{"compound": "scandium aluminate", "space_group": "R-3c, #167", "method": "DFT-PBE", "atomic volume [Å³ per atom]": 9.7, "observed": "ScAlO3 (Pnma): volume = 9.30 Å³/atom (diffraction)"}
{"compound": "NaBS2", "space_group": "R-3c", "method": "DFT-r2SCAN", "atomic volume [Å³ per atom]": 20.5, "observed": "volume = 20.65 Å³/atom (diffraction)"}
{"compound": "BaAgAl2Sn", "space_group": "P4/nmm, #129", "method": "DFT-r2SCAN", "atomic volume [Å³ per atom]": 25.4}
{"compound": "K2LaIO6", "space_group": "Fm-3m, #225", "method": "DFT-PBE", "atomic volume [Å³ per atom]": 15.8}
{"compound": "Zr2Ni2GaSb", "space_group": "P-4m2, #115", "method": "DFT-PBE", "atomic volume [Å³ per atom]": 18.3}
{"compound": "Li2PdGa", "space_group": "F-43m, #216", "method": "DFT-r2SCAN", "atomic volume [Å³ per atom]": 13.8}
{"compound": "CsCuSe", "space_group": "Cmce, #64", "method": "r2SCAN+rVV10", "atomic volume [Å³ per atom]": 29.3}
{"compound": "PdPt2I6", "space_group": "Pnnm, #58", "method": "r2SCAN+rVV10", "atomic volume [Å³ per atom]": 34.2}
{"compound": "MoCl3", "space_group": "C2/c", "method": "r2SCAN+rVV10", "atomic volume [Å³ per atom]": 22.6, "observed": "volume = 22.32 Å³/atom (diffraction)"}
{"compound": "Tl3Bi2Mn2Cl13", "space_group": "Cm", "method": "DFT-r2SCAN", "atomic volume [Å³ per atom]": 29.3}
{"compound": "MnFe2P6", "space_group": "P2/m, #10", "method": "DFT-PBE", "atomic volume [Å³ per atom]": 12.9}
{"compound": "Ra2AcSbO6", "space_group": "R3, #146", "method": "r2SCANh", "atomic volume [Å³ per atom]": 18.4}
{"compound": "La6NiBr10", "space_group": "P-1", "method": "r2SCAN+rVV10", "atomic volume [Å³ per atom]": 34.3}
{"compound": "Ag2RuSbO6", "space_group": "Pm, #6", "method": "DFT-r2SCAN", "atomic volume [Å³ per atom]": 13.2}
{"compound": "LiCu(BF4)F2", "space_group": "Ama2", "method": "DFT-r2SCAN", "atomic volume [Å³ per atom]": 15.0}
{"compound": "rhombohedral cobalt hexafluorozirconate", "method": "r2SCAN+U", "atomic volume [Å³ per atom]": 15.1, "observed": "volume = 15.07 Å³/atom (diffraction)"}